{"compound": "BaMg2FeH8", "space_group": "P-3m1", "method": "DFT (r2SCAN)", "atomic volume [Å3/atom]": 10.2}
{"compound": "monoclinic CmTa4C5", "space_group": "C2/m, no. 12", "method": "DFT (r2SCAN)", "shear modulus of elasticity [GPa]": 178.8, "Young's modulus (Y) [GPa]": 436}
{"compound": "OsBeSi", "space_group": "Pnma", "method": "DFT (r2SCAN)", "formation energy per atom [eV atom⁻¹]": -0.47}
{"compound": "cubic GdZrIr4", "space_group": "F-43m, no. 216", "method": "DFT (r2SCAN)", "bulk modulus [GPa]": 235}
{"compound": "rhombohedral Sc3Ir2", "space_group": "R-3, no. 148", "method": "DFT (r2SCAN)", "atomic volume [Å3/atom]": 19.4}
{"compound": "rhombohedral CsRbSe", "space_group": "R-3, no. 148", "method": "DFT (PBE)", "density ρ [g/cm3]": 2.89, "energy relative to competing phases [meV atom⁻¹]": 79, "E_coh [eV atom⁻¹]": 2.36}
{"compound": "K3AgAu2Sb2", "space_group": "C2/m", "method": "hybrid DFT (HSE06)", "computed Eg [eV]": 1.40}
{"compound": "monoclinic NiMnF4", "space_group": "P2/c, no. 13", "method": "r²SCAN+U", "net magnetization [μ_B/atom]": 0.50}
{"compound": "monoclinic CsCoO2", "space_group": "Cc, no. 9", "method": "r²SCAN+U", "formation energy per atom [eV atom⁻¹]": -1.29}
{"compound": "Rb2Cd2O3", "space_group": "P21/c", "method": "r²SCAN+rVV10", "computed Eg [eV]": 1.08}
{"compound": "orthorhombic CsH4F5", "space_group": "Fdd2, no. 43", "method": "an optimally tuned hybrid (PBE-based)", "tuned short-range Hartree–Fock exchange fraction [%]": 50.5, "position variance ⟨r²⟩ − ⟨r⟩² of the tuning Wannier function [Å²]": 0.93}
{"compound": "rhombohedral CaCo2SbO6", "space_group": "R3, no. 146", "method": "DFT (r2SCAN)", "density ρ [g/cm3]": 5.56, "energy relative to competing phases [meV atom⁻¹]": 129, "E_coh [eV atom⁻¹]": 4.88}
{"compound": "tetragonal K2ZnFeO4", "space_group": "I-4, no. 82", "system": "double counting: following, kelvin: 1200", "method": "PBEsol+DMFT at 1200 K", "magnetic-ion character at the poorer band edge in DMFT, set to 0 if gapless or if a wide band determines the gap [%]": 42}
{"compound": "cubic MnRhAs", "space_group": "F-43m, no. 216", "method": "DFT (PBE)", "atomic volume [Å3/atom]": 16.5, "experiment": "MnRhAs (P-62m): volume = 15.02 Å³/atom (diffraction)"}
{"compound": "orthorhombic KNiInF6", "space_group": "Pna2_1, no. 33", "method": "r²SCAN+U", "atomic volume [Å3/atom]": 14.6}
{"compound": "orthorhombic Li3MnN2", "space_group": "Ibam, no. 72", "method": "DFT (r2SCAN)", "formation energy per atom [eV atom⁻¹]": -0.60}
{"compound": "hexagonal CaLuAu2Si2", "space_group": "P-6m2, no. 187", "system": "no spin", "method": "DFT (r2SCAN)", "atomic volume [Å3/atom]": 20.0}
{"compound": "monoclinic TlCr(SO4)2", "space_group": "C2/m, no. 12", "method": "DFT (r2SCAN)", "atomic volume [Å3/atom]": 14.2}
{"compound": "Ta4Ni5Si3", "space_group": "Amm2", "method": "DFT (PBE)", "highest magnetic moment on any atom [μB]": 0.09, "volume magnetization μ0M [T]": 0.03, "unsigned degree of spin polarisation at EF [%]": 2, "energy gain of the FM state over the most stable alternative spin configuration [meV per magnetic atom]": 1}
{"compound": "LiInTiO4", "space_group": "Imma", "method": "DFT (r2SCAN)", "atomic volume [Å3/atom]": 11.8}
{"compound": "monoclinic Ti3Co2Ni2Be5", "space_group": "C2/m, no. 12", "method": "DFT (PBEsol)", "net magnetization [μ_B/atom]": 0.00}
{"compound": "hexagonal LuPdAl", "space_group": "P-62m, no. 189", "method": "DFT (PBE)", "net magnetization [μ_B/atom]": 0.00}
{"compound": "rhombohedral BaLaCoPtO6", "space_group": "R-3, no. 148", "method": "r²SCAN+U", "highest magnetic moment on any atom [μB]": 2.43, "volume magnetization μ0M [T]": 0.09, "unsigned degree of spin polarisation at EF [%]": 98, "energy gain of the FM state over the most stable alternative spin configuration [meV per magnetic atom]": 8}
{"compound": "monoclinic Li2CrF4", "space_group": "C2/m, no. 12", "method": "DFT (r2SCAN)", "computed Eg [eV]": 2.41}